DFT results

Crystal & Space group & System & Method & Result & measured \\
\hline
Cd2 La1 S3 & P$\bar{3}$m1 & - & DFT-r2SCAN & density 5.671 g cm⁻³; average nearest-neighbour interatomic distance 2.791 Å; a-axis lattice constant 3.946 Å; c 9.988 Å; average nearest-neighbor distance at the 6-coordinate Cd site 2.767 Å & - \\
Rh1 Ti2 & I4/mmm & - & DFT-PBEsol & density 7.423 g cm⁻³; average nearest-neighbour interatomic distance 2.656 Å; a-axis lattice constant 3.030 Å; c 9.683 Å; average nearest-neighbor distance at the 8-coordinate Rh site 2.656 Å & a = 3.078, c = 9.882 Å (MoSi2 type); Rh1 Ti2 (phase not stated): density 6.76 g/cm³ \\
Al2 Mo1 Ni1 & P4mm & - & DFT-PBEsol & density 6.231 g cm⁻³; average nearest-neighbour interatomic distance 2.577 Å; a-axis lattice constant 2.670 Å; c 7.796 Å; average nearest-neighbor distance at the 12-coordinate Al site 2.756 Å & - \\
Ag1 Cu1 Sn1 & Pmc2$_1$ & - & DFT-r2SCAN & density 8.645 g cm⁻³; average nearest-neighbour interatomic distance 2.633 Å; a-axis lattice constant 3.188 Å; cell parameter along the b axis 4.790 Å; c 7.300 Å; average nearest-neighbor distance at the 7-coordinate Cu site 2.680 Å & - \\
Pd2 Zn3 Zr1 & P4mm & - & DFT-r2SCAN & density 8.959 g cm⁻³; average nearest-neighbour interatomic distance 2.670 Å; a-axis lattice constant 3.165 Å; c 9.257 Å; average nearest-neighbor distance at the 14-coordinate Zr site 3.020 Å & - \\
CsRbH2Te2 & Pm & - & DFT-r2SCAN & density 3.473 g cm⁻³; average nearest-neighbour interatomic distance 2.237 Å; a-axis lattice constant 5.078 Å; cell parameter along the b axis 5.906 Å; c 7.787 Å; β (conventional cell) 103.2 deg & - \\
Mn4Rh4BiSb3 & P-43m & - & DFT-r2SCAN & density 8.650 g cm⁻³; average nearest-neighbour interatomic distance 2.638 Å; a-axis lattice constant 6.140 Å; mean interatomic distance between antimony and its 4 nearest neighbouring atoms 2.638 Å; mean interatomic distance between bismuth and its 4 nearest neighbouring atoms 2.722 Å & - \\
LiMgGaO3 & Imm2 & - & DFT-r2SCAN & density 4.677 g cm⁻³; average nearest-neighbour interatomic distance 2.021 Å; a-axis lattice constant 2.925 Å; cell parameter along the b axis 4.078 Å; c 8.870 Å; average nearest-neighbor distance at the 6-coordinate Ga site 2.016 Å & - \\
Cu3 In1 Mg4 & P4/mmm & - & DFT-r2SCAN & density 4.952 g cm⁻³; average nearest-neighbour interatomic distance 2.758 Å; a-axis lattice constant 4.443 Å; c 6.839 Å; average first-shell bond length around the Cu site 2.866 Å & - \\
Pt2 Rh1 Ta1 & P4/mmm & - & DFT-r2SCAN & density 18.41 g cm⁻³; average nearest-neighbour interatomic distance 2.755 Å; a-axis lattice constant 3.896 Å; c 4.006 Å; average nearest-neighbor distance at the 12-coordinate Pt site 2.781 Å & - \\
Ni3Sn-type Sc$_3$In & - & - & DFT-r2SCAN & density 4.464 g cm⁻³; average nearest-neighbour interatomic distance 3.173 Å; a-axis lattice constant 6.438 Å; c 5.176 Å; average nearest-neighbor distance at the 12-coordinate In site 3.196 Å & density 4.38 g/cm³ (hexagonal), a = 6.42, c = 5.18 Å (X-ray diffraction) \\
Al1 Ga3 N2 P2 & I4/mmm & - & DFT-r2SCAN & density 5.174 g cm⁻³; average nearest-neighbour interatomic distance 2.337 Å; a-axis lattice constant 4.674 Å; c 9.582 Å; mean interatomic distance between gallium and its 6 nearest neighbouring atoms 2.358 Å; mean interatomic distance between aluminum and its 6 nearest neighbouring atoms 2.352 Å & - \\
Ag1 Cu1 Sn1 Zr1 & F$\bar{4}$3m & - & DFT-r2SCAN & density 8.717 g cm⁻³; average nearest-neighbour interatomic distance 2.868 Å; a-axis lattice constant 6.623 Å; average nearest-neighbor distance at the 8-coordinate Ag site 2.868 Å & - \\
Rb3K3OS2 & Fmm2 & - & DFT-r2SCAN & density 2.884 g cm⁻³; average nearest-neighbour interatomic distance 2.726 Å; a-axis lattice constant 10.05 Å; cell parameter along the b axis 10.23 Å; c 10.17 Å; average nearest-neighbor distance at the 12-coordinate S site 3.589 Å & - \\
Cd3 Ga2 In1 P3 Se3 & Cm & - & DFT-HSE06 & density 5.079 g cm⁻³; average nearest-neighbour interatomic distance 2.482 Å; a-axis lattice constant 7.087 Å; cell parameter along the b axis 12.28 Å; c 7.312 Å; β (conventional cell) 108.8 deg & - \\
Si & Cmcm & - & DFT-r2SCAN & density 3.115 g cm⁻³; average nearest-neighbour interatomic distance 2.538 Å; a-axis lattice constant 2.647 Å; cell parameter along the b axis 6.586 Å; c 3.435 Å; average nearest-neighbor distance at the 8-coordinate Si site 2.593 Å & Si (phase not stated): density 2.33 g/cm³ (77 K) \\
Pd3 Si1 Zr2 & R$\bar{3}$m & - & DFT-r2SCAN & density 8.847 g cm⁻³; average nearest-neighbour interatomic distance 2.691 Å; a-axis lattice constant 5.308 Å; c 12.23 Å; average nearest-neighbor distance at the 12-coordinate Pd site 2.826 Å & - \\
As1 Cd1 Cl1 O2 & P2$_1$/m & - & DFT-r2SCAN & density 4.992 g cm⁻³; average nearest-neighbour interatomic distance 2.064 Å; a-axis lattice constant 6.233 Å; cell parameter along the b axis 3.934 Å; c 7.128 Å; β (conventional cell) 104.1 deg & - \\
Bi1 Nb1 O6 Sr2 & R$\bar{3}$ & - & DFT-r2SCAN & density 6.425 g cm⁻³; average nearest-neighbour interatomic distance 2.129 Å; a-axis lattice constant 6.006 Å; c 14.22 Å; average nearest-neighbor distance at the 3-coordinate Sr site 2.488 Å & - \\
ZrGe2 & Fddd & - & DFT-r2SCAN & density 7.239 g cm⁻³; average nearest-neighbour interatomic distance 2.733 Å; a-axis lattice constant 5.257 Å; cell parameter along the b axis 9.003 Å; c 9.168 Å; average nearest-neighbor distance at the 10-coordinate Ge site 2.907 Å & - \\
YZnGa3 & I4mm & - & DFT-PBEsol & density 6.672 g cm⁻³; average nearest-neighbour interatomic distance 2.567 Å; a-axis lattice constant 4.157 Å; c 10.47 Å; average nearest-neighbor distance at the 16-coordinate Y site 3.254 Å & - \\
SrAlF6 & Fm-3m & - & DFT-r2SCAN & density 2.552 g cm⁻³; average nearest-neighbour interatomic distance 1.870 Å; a-axis lattice constant 8.411 Å; average nearest-neighbor distance at the 6-coordinate Sr site 2.413 Å & - \\
Ag2 Ga1 S4 Sc1 & I$\bar{4}$ & - & DFT-r2SCAN & density 4.166 g cm⁻³; average nearest-neighbour interatomic distance 2.372 Å; a-axis lattice constant 5.732 Å; c 11.13 Å; average nearest-neighbor distance at the 4-coordinate Sc site 2.456 Å & - \\
half-Heusler HfPtGe & F-43m & +2.4% uniaxial strain along [001] & DFT-r2SCAN & density 12.74 g cm⁻³; average nearest-neighbour interatomic distance 2.664 Å; minimum first-shell coordination distance d$_{min}$ of Pt 2.664 Å; longest Pt–neighbour distance in the first coordination sphere 2.664 Å; mean strain normal to the load axis -0.863 % & - \\